[WC] Zr₂Pt₂S₄Te₃Se, nanosheet (remark: doubtful): D(E) averaged from about 0.2 eV below to about 0.2 eV above EF = 0.305 states/eV per atom
[GFN1-xTB (tight binding)] titanium nitride (TiN), +0.75% equibiaxial strain in (001): total energy per atom referenced to zero strain = 1.621 meV atom⁻¹, average in-plane stress (tensile positive) = 2.777 GPa
[PBEsol] orthorhombic ZnTiNiO₄ [Imma] (remark: doubtful: it includes the strain energy of another functional's geometry): heat of formation = -2.05 eV/atom
[PET-OMAD-S (machine-learned potential)] orthorhombic TiNb₄VN₆ [Pmm2]: lowest optical phonon frequency at Γ (imaginary shown as negative) = -153.3 cm-1
[MACE-MPA-0 (machine-learned potential)] WTiO4 [Cmmm] (remark: doubtful: it relaxed to a cell whose proportions differ from the given one's by over 8%): compression modulus = 190 GPa
[PBEsol+D3(BJ)] Cu2InGaO4 [P2/m], -3% uniaxial strain along [100], other dimensions held: electron effective mass = 0.50 m_e
[PBE] monoclinic Mg₃Cd₃Zn₂S₈ [C2/m], P = 6 GPa: directionally averaged hole effective mass (harmonic mean) = 0.521 m_e
[SevenNet-l3i5 (machine-learned potential)] YF3 [Fm-3m]: average volume per atom = 10.9 Å³/atom; vs lab value: YF3 (Pnma): volume 11.96 Å³/atom (diffraction)
[PET-MAD-S 1.6 (machine-learned potential)] monoclinic InGa₂Sb₂As [Cm]: average volume per atom = 28.6 Å³/atom
[GLLB-SC] tetragonal Pb₂HfTiO₆ [I4/m]: calculated Eg^dir = 3.996 eV
[MACE-MPA-0 (machine-learned potential)] tetragonal Pb₅S₂SeTe₂ [I4mm]: average volume per atom = 31.7 Å³/atom
[LDA] SbTaS4 [Cm]: lowest optical phonon frequency at Γ (imaginary shown as negative) = 46.07 cm-1
[PBEsol] orthorhombic Ag₅In₃Sb₄ [Pmm2]: distance from Ag to its farthest first-shell neighbor = 3.389 Å
[PBEsol] β-silicon nitride, -1.2% equibiaxial strain in (0001): average volume per atom = 10.3 Å³/atom; vs lab value: unstrained Si3N4 (P63/m): volume 10.40 Å³/atom (295 K, diffraction)
[PBEsol] rhombohedral Sc₂InAlN₄ [R3̄m], ε_[0001] = +2%, uniaxial: total energy per atom referenced to zero strain = 5.034 meV atom⁻¹, σ_uniaxial (tensile > 0) = 7.681 GPa
[r2SCAN] monoclinic GaB₅N₄P₂ [Cm], P = 2 GPa: calculated Eg^dir = 1.885 eV
[PET-OMat-S (machine-learned potential)] monoclinic PbSn₉ [C2]: lowest optical phonon frequency at Γ (imaginary shown as negative) = 34.33 cm-1
[PBE] TiWCu3Ni3 [Pmm2]: heat of formation = 0.08 eV/atom
[PBEsol] monoclinic VPd₃Ni₂SiGe₂ [Pm], +2.4% equibiaxial strain in (001): distance from Pd to its farthest first-shell neighbor = 3.133 Å, perpendicular strain ε⊥ along the (001) normal = -3.867 %
[PBE] tetragonal La₂CoFeO₆ [P4/mmm]: average volume per atom = 11.4 Å³/atom
[PBEsol] trigonal LuGaO₃ [P3m1], -3.6% biaxial strain parallel to (0001), zero out-of-plane strain (remark: without LO-TO splitting): top zone-centre optical mode = 713 cm-1
[LDA] orthorhombic Cr₃B₄ [Immm]: average volume per atom = 7.6 Å³/atom; vs lab value: volume 8.20 Å³/atom (diffraction)
[r2SCAN] tetragonal ceria (CeO₂) [I4₁/amd]: lowest optical phonon frequency at Γ (imaginary shown as negative) = 110.9 cm-1, mean clamped-ion dielectric constant = 5.162; vs lab value: CeO2 (fluorite, Fm-3m): electronic permittivity 5.31
[PBEsol] monoclinic Ge₂SiN₄ [Cc], -1.5% biaxial strain parallel to (001), zero out-of-plane strain: electron effective mass = 0.32 m_e
[MACE-MPA-0 (machine-learned potential)] rhombohedral HfZr₂NbN₄ [R3m], ε_[0001] = +1.5%, uniaxial: total energy per atom referenced to zero strain = 2.006 meV atom⁻¹, σ_uniaxial (tensile > 0) = 3.641 GPa
[rVV10] orthorhombic TiMnO₄ [Cmmm]: magnetization M = 0.50 μB/atom
[PBEsol] rhombohedral InAlPAs [R3m], -0.5% equibiaxial strain in (0001): lattice parameter a = 4.054 Å, cell length c = 20.16 Å, density = 4.301 g cm⁻³, mean nearest-neighbour distance = 2.468 Å, distance from arsenic to the closest atom in its first coordination shell = 2.444 Å, distance from As to its farthest first-shell neighbor = 2.562 Å
[r2SCAN] Y2MgP2Br2 [R3m]: heat of formation = -1.53 eV/atom
[Tersoff (force field)] SiGe [Pm]: isotropic shear modulus μ (Hill approximation) = 56.12 GPa, aggregate Young's modulus Y (VRH) = 138.4 GPa, Poisson's ratio (Hill) = 0.233, theoretical Vickers hardness (Hv, empirical model) = 8.474 GPa, longitudinal sound speed in the polycrystalline material = 6.402 km s⁻¹, transverse sound velocity vt of the polycrystalline aggregate = 3.778 km s⁻¹
[PBE] tetragonal PbSnSTe [P4/mmm], P = 1.5 GPa: average volume per atom = 29.7 Å³/atom
[AM05] HfZr2NbS8 [Pmm2] (remark: doubtful): D(E) averaged from about 0.4 eV below to about 0.4 eV above EF = 0.328 states/eV per atom
[HSE06] copper(I) bromide (CuBr), nanosheet: calculated E_gap = 3.25 eV